{"compound": "B3 Cu2 I2 N3", "space_group": "P321", "method": "r2SCAN+rVV10", "density [g/cm³]": 4.41, "cohesive energy [eV/atom]": 5.30}
{"compound": "Ce1 Li2 P2", "space_group": "P-3m1", "system": "face: (0 0 1)", "method": "r2SCAN", "relative area of the {0001} form in the equilibrium morphology [%]": 39}
{"compound": "Pb1 Rh6 Si4", "space_group": "P-6m2", "method": "PBE", "density [g/cm³]": 9.53, "energy relative to the most stable decomposition products [meV atom⁻¹]": 66, "cohesive energy [eV/atom]": 5.72, "DOS at EF [per eV per atom]": 0.48}
{"compound": "Ag1 La1 O4 Ti1", "space_group": "P4/nmm", "method": "r2SCAN", "average volume per atom [Å^3/atom]": 13.3, "expt.": "volume 13.31 Å³/atom (diffraction)"}
{"compound": "antiperovskite Na3OBr", "method": "evGW0", "computed VBM–CBM gap [eV]": 4.77}
{"compound": "Ca1 Mg1 O5 Sc2", "space_group": "Cmcm", "method": "r2SCAN", "average volume per atom [Å^3/atom]": 11.4}
{"compound": "Ge, doped with 10^20.05 cm⁻³ Ga and 10^20 cm⁻³ Sn, grown at 700 °C", "method": "HSE (25% exact exchange in Si, 33% in Ge)", "acceptor ionization energy [eV]": 0.00983}
{"compound": "As1 Ga1 O4", "space_group": "Cmmm", "system": "(100) face", "method": "G0W0@r2SCAN, with the vacuum from r2SCAN", "ionization energy (G0W0) [eV]": 9.44, "electron affinity from one-shot GW [eV]": 6.02}
{"compound": "hcp Tc", "space_group": "P63/mmc", "system": "(0001) surface", "method": "PBE", "WF [eV]": 4.66, "expt.": "Tc (P63/mmc): work function 4.58 eV (polycrystal)"}
{"compound": "SrAlGeH", "space_group": "R-3m", "method": "r2SCAN+rVV10", "magnetization M [μB per atom]": 0.00}
{"compound": "ordered BSe0.5S0.5", "space_group": "P2/m", "method": "HSE06", "computed VBM–CBM gap [eV]": 2.67}
{"compound": "Cl1 O1 Tl1", "space_group": "C2/m", "method": "HSE06", "computed minimum vertical gap between the valence and conduction bands [eV]": 1.88}